{"compound": "FeCoIn", "space_group": "I4mm", "method": "AM05", "net magnetic moment [μB per atom]": 1.32}
{"compound": "Ni5Zn", "space_group": "No. 65", "system": "ε_[100] = -1.5%, uniaxial", "method": "PBEsol", "net magnetic moment [μB per atom]": 0.32}
{"compound": "Al4Co7Sn", "space_group": "No. 164", "method": "PBEsol", "net magnetic moment [μB per atom]": 0.59}
{"compound": "Br4CrLi2", "space_group": "No. 12", "system": "biaxial ε∥ = +1.6%, (010) plane", "method": "Hartree-Fock", "net magnetic moment [μB per atom]": 0.00}
{"compound": "Cl6CsIrLi", "space_group": "No. 149", "method": "PBEsol", "net magnetic moment [μB per atom]": 0.11}
{"compound": "Fe3Pt", "space_group": "No. 10", "method": "PBEsol+SOC", "net magnetic moment [μB per atom]": 2.10, "lab value": "Fe3Pt (Cu3Au (L1_2) type, ordered, Pm-3m): saturation moment per atom = 2.2 μB (extrapolated to 0 K, magnetization)"}
{"compound": "M-type GdO4Ta", "space_group": "No. 15", "method": "TASK", "net magnetic moment [μB per atom]": 1.17, "lab value": "saturation moment per atom = 1.147 μB (powder, saturating magnetisation at 2 K and 9 T)"}
{"compound": "Ni7V", "space_group": "No. 225", "method": "SCAN+rVV10", "remark": "doubtful", "net magnetic moment [μB per atom]": 0.31}
{"compound": "Mn2FePtCo2", "space_group": "P4mm", "method": "PBEsol", "net magnetic moment [μB per atom]": 2.16}
{"compound": "Fe2Pt", "space_group": "No. 164", "system": "under an applied pressure of 20 GPa", "method": "PBEsol", "net magnetic moment [μB per atom]": 1.95}
{"compound": "MgCo2O3", "space_group": "C2/m", "method": "r2SCAN", "net magnetic moment [μB per atom]": 1.00}
{"compound": "Ir7Co", "space_group": "Fm-3m", "method": "PBEsol+SOC", "net magnetic moment [μB per atom]": 0.15}